DFT results

formula  space group  lab value  method  volume [Å³/atom]
HgHfS3  C2/m, no. 12  -  r2SCAN+rVV10  23
NaCaBO3  C2/m  -  r2SCAN  12
Hg7Sb2  R-3m  -  r2SCAN+rVV10  26
NaIrS2  P-3m1, no. 164  -  r2SCAN  18
HgMoO4  C2/c, no. 15  volume 13.58 Å³/atom (diffraction)  HSE06  14
Ca2Ti3O8  R-3m, no. 166  -  r2SCAN  12
BiSnTe  P3m1, no. 156  -  r2SCAN+rVV10  31
MgSn2(BO3)2  P-3  -  r2SCAN+rVV10  13